Simulation summary

According to DD-RSH-CAM, K₅LiO₂Po (space group P4/mmm) has a computed VBM–CBM gap of 3.01 eV.
According to PBEsol+DMFT, Cu3Au-type Mn₃Ge (-1.2% uniaxial strain along [001]) has a computed VBM–CBM gap of 0.00 eV. Experiment gives unstrained Mn3Ge (phase not stated) a band gap of 0 eV (a metal, no gap).
At the DFT (LDA) level, Ga₅P₂Sb₃ (space group I-4m2) (on the lattice of Al5P2Sb3) (remark: doubtful: the gap is so narrow that the bands may be crossed or inverted) shows a computed VBM–CBM gap of 0.03 eV. As measured, GaP0.40Sb0.60 (alloy, zinc blende, F-43m) has a band gap of 1.04 eV (film, 300 K, spectroscopic ellipsometry).
At the r²SCAN+SOC level, BaLaAgS₃ (space group Cmcm) (+1.5% uniaxial strain along [001]) shows a computed VBM–CBM gap of 2.18 eV.